## alpha-Sn₂Pd
optB88-vdW results
mean atomic volume: 22.6 A^3/atom
expt.: volume 21.37 Å³/atom (diffraction)

## gadolinium orthoferrite (GdFeO₃) (space group #62)
r2SCANh results
mean atomic volume: 11.4 A^3/atom
expt.: volume 11.50 Å³/atom (diffraction)